Calculated properties

Task: estimate the DFT (LDA) result for tetragonal Rb5Cl4I (space group P4/mmm).
Answer: theoretical bandgap 3.48 eV

Q: What does DFT (PBEsol) give for tetragonal lanthanum manganese silicide (LaMn2Si2) (space group I4/mmm) (ε_biax = +3% in the (001) plane)?
A: The electronic DOS in a window of about ±0.2 eV centered on the Fermi energy is 0.646 states/eV per atom, the spin polarization around the Fermi energy is -24.79 %, the largest atomic spin magnetic moment is 1.768 μB, the energy relative to the unstrained structure is 17.33 meV atom⁻¹ and the avg. in-plane stress (+ = tension) is 5.713 GPa.
Measurements on unstrained LaMn2Si2 (I4/mmm) find an ordered moment of 2.74 μB (for Mn, 4.2 K, neutron powder diffraction).

Q: What does DFT (PBE) give for tetragonal magnesium chloride (space group P42/mnm) (ε_biax = -1% in the (001) plane)?
A: The relative change in the (001) interplanar spacing is 0.794 %.

Q: What does hybrid DFT (HSE06) give for monoclinic Sn4GeS3Te2 (space group Cm) (remark: doubtful: the step to a band edge, which was taken from another method's bands, may not hold here)?
A: The theoretical bandgap is 0.00 eV.

Task: estimate the PBE+D4 result for tetragonal SrNa4Te2F2 (space group P4/mmm).
Answer: hole effective mass mh* harmonically averaged over directions 0.989 mₑ

Q: What does DFT (PBE) give for trigonal Mn-Fe-Ni compound MnFeNi (space group P3m1)?
A: The volume is 10.6 Å³ per atom.

Q: What does DFT (PBEsol) give for NiFe (space group P-6m2) (remark: doubtful)?
A: The electronic DOS in a window of about ±0.2 eV centered on the Fermi energy is 0.865 states/eV per atom.

Q: What does rSCAN give for a sheet of GeCrTe3?
A: The net magnetic moment μ is 0.60 μB per atom.

Task: estimate the DFT (PBEsol) result for Tl3VSe4 (space group I-43m) (-1.5% biaxial strain in the (001) plane).
Answer: theoretical bandgap 1.42 eV

Q: What does EAM (force field) give for W2Mo3 (space group C2/m) (-1% uniaxial strain along [001])?
A: The energy relative to the unstrained structure is 1.731 meV atom⁻¹ and the σ (uniaxial, tension positive) is -3.553 GPa.

Task: estimate the SCAN result for LaScB2S6 (space group R-3).
Answer: CBM effective mass 1.07 mₑ

Task: estimate the hybrid DFT (HSE06) result for an atomically thin sheet of zirconium tin sulfide (ZrSnS4) (in the ZrSnSe4 lattice).
Answer: CBM depth below vacuum 6.11 eV